Compound & Space group & Case & Theory & Remark & Result & lab value \\
\hline
L10 iron platinum & P4/mmm, no. 123 & - & WC & - & average DOS within approximately ±0.2 eV of the Fermi level 0.678 states/eV per atom; mean Fermi velocity ⟨v$_{F}$⟩ 5.011 10⁵ m/s; spin polarization ratio near the Fermi energy -41.93 %; maximum atom-resolved spin moment 3.012 μ_B & ordered moment 2.8 μB (for Fe, by neutron diffraction, on a bulk sample) \\
Hf$_{4}$TaN$_{5}$ & I4/mmm, no. 139 & - & LAK & doubtful & average DOS within approximately ±0.2 eV of the Fermi level 0.312 states/eV per atom & - \\
RuIr4Co3 & P2 & +2.25% shear strain between [001] and [010] & DFT-PBEsol & - & average DOS within approximately ±0.2 eV of the Fermi level 1.278 states/eV per atom; spin polarization ratio near the Fermi energy 4.46 %; maximum atom-resolved spin moment 1.193 μ_B; strain-induced change in total energy 4.149 meV atom⁻¹; shear stress 4.649 GPa & - \\
KScRu$_{2}$O$_{6}$ & P4/mmm, no. 123 & - & DFT-r2SCAN & - & average DOS within approximately ±0.2 eV of the Fermi level 0.523 states/eV per atom & - \\
InGaSb$_{2}$ & C222, no. 21 & - & r²SCAN+D4 & - & average DOS within approximately ±0.2 eV of the Fermi level 0.366 states/eV per atom; mean Fermi velocity ⟨v$_{F}$⟩ 11.17 10⁵ m/s & - \\
PtIrGeSi & Pm, no. 6 & - & DFT-r2SCAN & - & average DOS within approximately ±0.2 eV of the Fermi level 0.139 states/eV per atom & - \\
SrMnOsO$_{4}$ & I4mm, no. 107 & - & DFT-PBE & - & average DOS within approximately ±0.2 eV of the Fermi level 0.388 states/eV per atom; spin polarization ratio near the Fermi energy -5.90 %; maximum atom-resolved spin moment 4.501 μ_B & - \\
MoCr$_{3}$Si$_{4}$ & R3, no. 146 & - & DFT-r2SCAN & - & average DOS within approximately ±0.2 eV of the Fermi level 0.884 states/eV per atom & - \\
fluorite iridium dioxide & Fm$\bar{3}$m, no. 225 & - & DFT-r2SCAN & - & average DOS within approximately ±0.2 eV of the Fermi level 0.457 states/eV per atom; mean Fermi velocity ⟨v$_{F}$⟩ 4.682 10⁵ m/s & - \\
ZrNiSi$_{2}$ & Pmn2$_{1}$, no. 31 & [001] axis strained uniaxially by +1.5% & DFT (LDA) & - & average DOS within approximately ±0.2 eV of the Fermi level 0.317 states/eV per atom & - \\
LaTi$_{3}$Si$_{4}$ & Pm, no. 6 & ε$_{biax}$ = -3.6% in the (010) plane, all other strains zero & revPBE & - & average DOS within approximately ±0.2 eV of the Fermi level 0.572 states/eV per atom & - \\
AlIn & P$\bar{6}$m2, no. 187 & - & DFT-PBE & - & average DOS within approximately ±0.2 eV of the Fermi level 0.458 states/eV per atom & - \\
RuRhCo2 & P3m1 & - & DFT (LDA) & - & average DOS within approximately ±0.2 eV of the Fermi level 1.070 states/eV per atom; mean Fermi velocity ⟨v$_{F}$⟩ 3.646 10⁵ m/s; spin polarization ratio near the Fermi energy -0.53 %; maximum atom-resolved spin moment 1.470 μ_B & - \\
YPd$_{2}$Si$_{2}$ & I4/mmm, no. 139 & - & LAK & - & average DOS within approximately ±0.2 eV of the Fermi level 0.465 states/eV per atom & - \\
La$_{6}$PbSn & P4/mmm, no. 123 & - & DFT-PBEsol & - & average DOS within approximately ±0.2 eV of the Fermi level 1.395 states/eV per atom & - \\
TaVSiGe & Pmm2, no. 25 & - & BLYP & - & average DOS within approximately ±0.2 eV of the Fermi level 0.549 states/eV per atom & - \\
rocksalt lanthanum monotelluride & - & - & DFT-PBE & - & average DOS within approximately ±0.2 eV of the Fermi level 0.730 states/eV per atom; mean Fermi velocity ⟨v$_{F}$⟩ 6.115 10⁵ m/s; Hill shear modulus 21.94 GPa; aggregate Young's modulus Y (VRH) 58.12 GPa; single-crystal elastic constant C11 139.7 GPa; single-crystal elastic constant C12 12.90 GPa & - \\
Zr$_{2}$VNb$_{2}$N$_{5}$ & R3m, no. 160 & - & DFT-PBEsol & doubtful & average DOS within approximately ±0.2 eV of the Fermi level 0.529 states/eV per atom & - \\
SnGe$_{9}$ & Imm2, no. 44 & - & DFT-PBE & - & average DOS within approximately ±0.2 eV of the Fermi level 0.044 states/eV per atom & - \\
Hf$_{2}$Ta$_{3}$C$_{5}$ & C2/m, no. 12 & - & DFT-PBE & - & average DOS within approximately ±0.2 eV of the Fermi level 0.269 states/eV per atom & - \\
Re$_{2}$S$_{3}$Se & - & freestanding sheet & AM05 & - & average DOS within approximately ±0.2 eV of the Fermi level 0.255 states/eV per atom & - \\
Ni$_{4}$GeSi$_{3}$ & R3, no. 146 & - & DFT-r2SCAN & - & average DOS within approximately ±0.2 eV of the Fermi level 0.331 states/eV per atom & - \\
Ga2B2PSb3 & R3m & - & LAK & - & average DOS within approximately ±0.2 eV of the Fermi level 0.051 states/eV per atom & - \\
TaVS$_{5}$ & I4mm, no. 107 & at 1 GPa & DFT-PBEsol & - & average DOS within approximately ±0.2 eV of the Fermi level 0.568 states/eV per atom & - \\
LaPdCu$_{4}$ & R3m, no. 160 & at 3 GPa & DFT-PBEsol & - & average DOS within approximately ±0.2 eV of the Fermi level 0.498 states/eV per atom & - \\
IrAl$_{3}$ & R$\bar{3}$m, no. 166 & [1$\bar{1}$00] axis strained uniaxially by -1.6% & DFT-r2SCAN & - & average DOS within approximately ±0.2 eV of the Fermi level 0.360 states/eV per atom; strain-induced change in total energy 2.572 meV atom⁻¹; axial stress under uniaxial loading (tensile positive) -3.494 GPa & - \\
Ni$_{2}$AlAs & Pmn2$_{1}$, no. 31 & under biaxial strain of +0.8% in the (001) plane & DFT-r2SCAN & - & average DOS within approximately ±0.2 eV of the Fermi level 0.294 states/eV per atom & - \\
Ti$_{3}$Co$_{3}$GeSi$_{2}$ & P$\bar{6}$, no. 174 & [1$\bar{1}$00] axis strained uniaxially by +2.4% & DFT (LDA) & - & average DOS within approximately ±0.2 eV of the Fermi level 0.857 states/eV per atom; strain-induced change in total energy 5.364 meV atom⁻¹; axial stress under uniaxial loading (tensile positive) 5.497 GPa & - \\
Fe$_{3}$Co & Cmmm, no. 65 & [100] axis strained uniaxially by +0.8% & WC & - & average DOS within approximately ±0.2 eV of the Fermi level 1.041 states/eV per atom; mean Fermi velocity ⟨v$_{F}$⟩ 3.202 10⁵ m/s; spin polarization ratio near the Fermi energy -8.50 %; maximum atom-resolved spin moment 2.332 μ_B & - \\
MoVS4 & P-6m2 & - & WC & - & average DOS within approximately ±0.2 eV of the Fermi level 0.391 states/eV per atom; spin polarization ratio near the Fermi energy -27.38 %; maximum atom-resolved spin moment 0.538 μ_B & - \\
W$_{2}$CuAl$_{5}$ & P4/mmm, no. 123 & [100] axis strained uniaxially by -0.8% & DFT-PBEsol & - & average DOS within approximately ±0.2 eV of the Fermi level 0.121 states/eV per atom; strain-induced change in total energy 0.460 meV atom⁻¹; axial stress under uniaxial loading (tensile positive) -1.342 GPa & - \\
MoPtSe$_{2}$Te$_{2}$ & - & freestanding sheet, keeping the ZrPtSe$_{2}$Te$_{2}$ lattice & DFT-PBEsol & - & average DOS within approximately ±0.2 eV of the Fermi level 0.585 states/eV per atom; spin polarization ratio near the Fermi energy -16.79 %; maximum atom-resolved spin moment 0.515 μ_B & - \\